Computed values

CuOs4V5 [P4/mmm, No. 123] was studied in PET-OMat-S (machine-learned potential), where its C44 equals 124.6 GPa, its ν_VRH equals 0.329, its longitudinal sound speed in the polycrystalline material equals 5.276 km s⁻¹, its polycrystalline shear wave velocity equals 2.666 km s⁻¹ and its ΘD (elastic) equals 372.6 K.

Fe9Mn3NiPd2 [Cm, No. 8] (on the lattice of Mn3Fe9Co2Ni) was studied in HSE06, where its total magnetic moment per atom equals 2.5 Bohr magnetons per atom.

Within r2SCAN, LaN2Zr [R-3m, No. 166] (+1.5% biaxial strain in the (0001) plane) is found to have a density of states within about 0.2 eV of the Fermi energy of 0.263 states/eV per atom, an average band velocity magnitude at EF of 7.537 10⁵ m/s, a strain-induced change in total energy of 6.115 meV per atom and an average in-plane stress (tensile positive) of 4.572 GPa.

ZrTiN2 [P3m1] was studied in WC (remark: doubtful: it includes the strain energy of another functional's geometry), where its heat of formation equals -1.9 eV/atom.

Within PBEsol, As3In4Sb [R3m, No. 160] is found to have a heat of formation of -0.1 eV/atom.

CaPb4Te5 [I4/m, No. 87] was studied in PET-OMat-S (machine-learned potential), where its heat of formation equals -0.7 eV/atom.

Within rVV10, S8TaV2W [P3m1, No. 156] is found to have a min. optical phonon freq. at Γ (imag. as negative) of 16.13 cm-1.

CsGdS2 [P63/mmc, No. 194] was studied in PBEsol+SOC, where its largest atomic spin magnetic moment equals 6.734 Bohr magnetons and its highest atom-resolved orbital moment mL in absolute value equals 0.032 Bohr magnetons.

Within HSE06+D3(BJ), C6H16O14 [P-1, No. 2] (-0.5% biaxial strain in the (001) plane) is found to have a computed Eg of 6.7 eV.

Fe7Ni [Cmmm] (+2.4% biaxial strain in the (001) plane) was studied in PBEsol (remark: doubtful), where its strain-induced change in total energy equals 13.11 meV per atom.

Within r2SCAN+D3(BJ), C10H12P2O4 [P-1, No. 2] (at 1 GPa) is found to have a V/N of 10 Å³ per atom.

CCr4P3 [C2, No. 5] was studied in PBEsol, where its V/N equals 11 Å³ per atom.

Within rVV10, Hf2ReS3Se3 [Cm, No. 8] (+1% biaxial strain in the (001) plane) is found to have a density of states within about 0.2 eV of the Fermi energy of 0.238 states/eV per atom, a strain-induced change in total energy of 1.282 meV per atom and an average in-plane stress (tensile positive) of 0.920 GPa.

C4H5N3O2 [P1] was studied in optPBE-vdW, where its V/N equals 10 Å³ per atom. Measurements on it find a volume of 9.69 Å³/atom (105 K, diffraction).

Within MACE-MPA-0 (machine-learned potential), Ge4Ir3Ni [Pm, No. 6] is found to have an arithmetic mean of the Voigt and Reuss shear moduli of 65.53 GPa, a Hill-averaged Young's modulus of 172.8 GPa, a ν_VRH of 0.319, a longitudinal sound speed in the polycrystalline material of 4.447 km s⁻¹, a polycrystalline shear wave velocity of 2.294 km s⁻¹ and a ΘD (elastic) of 307.1 K.

CGe2Y4 [I4/mmm, No. 139] was studied in SevenNet-l3i5 (machine-learned potential), where its arithmetic mean of the Voigt and Reuss shear moduli equals 36.85 GPa, its Hill-averaged Young's modulus equals 94.45 GPa, its C11 equals 155.2 GPa, its C12 equals 24.73 GPa, its C13 equals 34.80 GPa and its C33 equals 149.0 GPa.